First-principles data

| Compound | Space group | System | Theory | Remark | Net moment [μB per atom] | observed |
|---|---|---|---|---|---|---|
| ReTl₂Cl₆(111) | Fm3̄m, no. 225 | 16.9 Å film | BLYP | not the ground state | 0.33 | - |
| BiEu₂Sb₂ | Immm, no. 71 | - | DFT (PBEsol) | - | 2.72 | - |
| chromium disilicide (CrSi₂) | Fddd, no. 70 | (010)-oriented surface, 9.5 Å film | hybrid DFT (HSE06) | doubtful | 0.27 | - |
| RhY₃O₇ | C222₁, no. 20 | - | DFT (PBEsol) | - | 0.18 | - |
| Pt₂MnO₆ | P3̄1m, no. 162 | - | hybrid DFT (HSE06) | - | 0.33 | - |
| Fe₄Mn₃(110) | C2/m, no. 12 | 7.6 Å film | hybrid DFT (HSE06) | - | 2.93 | - |
| MnCo2Ge | Fm-3m | - | DFT (r2SCAN) | - | 1.25 | saturation moment per atom 1.27 μB (low temperature compared to Tc, SQUID magnetometry) |
| Al₄MoTi | - | film, in (001) orientation,, about 12 Å thick ({001} on the underlying tetragonal axes) | DFT (LDA) | - | 0.00 | - |
| L12-ordered Pt₃Co | - | - | vdW-DF-cx+SOC | - | 0.68 | saturation moment per atom 0.7 μB |
| Mn₂CrSrF₈ | Cmmm, no. 65 | - | r2SCAN+rVV10 | not the ground state | 1.17 | - |
| AlB2-type chromium diboride | - | - | DFT (PBEsol) | - | 0.22 | - |
| EuRh2Ge2 | I4/mmm | (100) surface, 4.1 Å film | hybrid DFT (HSE06) | - | 1.41 | - |
| MnFeB2 | Amm2 | (010) surface, 8.7 Å film | r2SCAN+rVV10 | - | 1.14 | - |
| Cu₂CoRu(110) | P4/mmm, no. 123 | 3.5 Å film | DFT (r2SCAN) | - | 0.98 | - |
| MnCo4 | I4/m | (110) surface, 7.7 Å film | HSE12 | - | 2.40 | - |
| Ga₃Mn | Fmmm, no. 69 | - | HISS | - | 1.03 | - |
| Ni₃Co₄(100) | Immm, no. 71 | 4.9 Å film | vdW-DF2 | - | 1.25 | - |
| MnRaSbF | P4/nmm, no. 129 | - | DFT (PBEsol) | not the ground state | 0.95 | - |
| Ni₆Fe(101̄1) | R3̄, no. 148 | 4.1 Å film | r2SCAN+rVV10 | - | 1.11 | - |
| CoMg₄(001) | C2/c, no. 15 | 11.7 Å film | DFT (PBEsol) | - | 0.14 | - |
| CoBaSe₂O₈ | C2/m, no. 12 | - | hybrid DFT (HSE06) | - | 0.25 | - |
| Cr2PdTe6 | P-31m | sheet, 1 layer | rVV10 | - | 0.57 | - |
| VZr₄CN₄(110) | I4mm, no. 107 | 4.5 Å film | DFT (PBEsol) | - | 0.00 | - |
| Ni₄PdMn | P1̄, no. 2 | - | HSEsol | - | 1.26 | - |